Simulation summary

When TiSnS3Se in P3m1 is calculated with LDA (remark: doubtful: it includes the strain energy of another functional's geometry), the E_form is -0.9 eV/atom.
We ran HSE06@PBE on Ga7 In1 Se8 in P3m1, no. 156 (sheared by +3.6% between the [1-100] and [0001] axes) and found that its theoretical Eg is 1.5 eV.
We ran r²SCAN on Ca2BiH in P-6m2 (at 6 GPa) and found that its cell volume per atom is 30 Å3/atom.
We ran LDA on Co3 Fe1 in Cmmm, no. 65 ((001) plane strained biaxially by +1.2%) and found that its cell volume per atom is 10 Å3/atom.
When As4 Ge3 in I-43d, no. 220 is calculated with GGA-PBEsol, the E − E(P63/m) is -33.78 meV atom⁻¹.
When Ge2 Si3 Sn1 in P3m1, no. 156 is calculated with MACE-MPA-0 (machine-learned potential), the E_form is 0.1 eV/atom.
We ran WC on Cd2SO in P4/mmm (remark: doubtful) and found that its DOS near EF (about ±0.2 eV) is 0.014 states/eV per atom.
When Cu3 Ga3 Sn2 in P4mm, no. 99 is calculated with PET-OMAD-S (machine-learned potential) (remark: without LO-TO splitting), the top zone-centre optical mode is 156 cm⁻¹.
We ran PET-OMat-S (machine-learned potential) on Ba1 Bi2 Mg2 in P-3m1, no. 164 and found that its cell volume per atom is 35 Å3/atom. Experiment gives it a volume of 33.63 Å³/atom (diffraction).
We ran LDA on cubic SrZrO3 in Pm-3m and found that its E_form is -3.7 eV/atom. In the lab, SrZrO3 (Pnma) shows a formation enthalpy of -1767.3 kJ/mol (298 K).
When Ag1 Au1 Bi2 Cd2 in R3m, no. 160 is calculated with SevenNet-l3i5 (machine-learned potential), the cell volume per atom is 26 Å3/atom.
We ran r²SCAN on Hg1 S4 Zn3 in P3m1, no. 156 ((0001) plane strained biaxially by -1.5%) and found that its theoretical Eg is 1.1 eV.
We ran revPBE on Ni2ZnGe in Fm-3m and found that its DOS near EF (about ±0.2 eV) is 0.546 states/eV per atom and its average Fermi velocity is 5.702 10⁵ m/s.
We ran WC on HfZrGe2O8 in C2/m (remark: doubtful: it includes the strain energy of another functional's geometry) and found that its E_form is -2.6 eV/atom.
We ran RPBE on Pb2 Se3 Sn1 in Pmmm, no. 47 (at 4.5 GPa) and found that its DOS near EF (about ±0.4 eV) is 0.386 states/eV per atom.
When K1 Na1 Se1 in F-43m, no. 216 (lattice parameters set to RbNaSe values) is calculated with GW (G0W0@LDA), the theoretical Eg is 3.0 eV.
When CsCl-type AlRu is calculated with GGA-PBE, the elastic constant C44 is 125.4 GPa, the Poisson's ratio (Voigt–Reuss–Hill average) is 0.278, the longitudinal wave speed cL in a polycrystal is 6.678 km s⁻¹, the transverse wave speed cT in a polycrystalline solid is 3.705 km s⁻¹ and the Debye characteristic temperature from elastic data is 515.3 K. When it is measured, the Poisson's ratio is 0.28 (polycrystal, experimental column of Table 8).
We ran GGA-PBE on anti-NiAs-type niobium nitride ((0001) plane strained biaxially by +0.8%) and found that its cell volume per atom is 11 Å3/atom. Measurements on unstrained NbN (P63/mmc) find a volume of 10.55 Å³/atom (diffraction).
When chromium sulfide bromide in Pmmn, no. 59 (FM state) is calculated with HSE06, the theoretical Eg is 1.9 eV. In experiments on CrSBr (FeOCl type, Pmmn), the band gap is 1.5 eV (electronic gap, approximate).
We ran MACE-MPA-0 (machine-learned potential) on Hg2 Mg1 O4 Zn1 in Pmmm, no. 47 (remark: without LO-TO splitting) and found that its top zone-centre optical mode is 448 cm⁻¹.
We ran MACE-MPA-0 (machine-learned potential) on Rh3 Si2 in P-3m1, no. 164 ((0001) plane strained biaxially by +2%) and found that its strain energy Es is 10.23 meV atom⁻¹ and its average in-plane normal stress (+ tensile, − compressive) is 5.829 GPa.
When TiO2 in P3221 (on the lattice of SnO2) is calculated with LDA+U (remark: doubtful), the conduction-band effective mass is 3.11 m_0. In experiments on unstrained TiO2 (anatase, I41/amd), the electron mass is 1 m_e (approximate).
We ran LDA on MgCdZnO3 in Cm (at 8 GPa) and found that its conduction-band effective mass is 0.18 m_0.
When S5 Ta1 V1 in I4mm, no. 107 (at 2 GPa) is calculated with GGA-PBE, the theoretical Eg is 0.0 eV.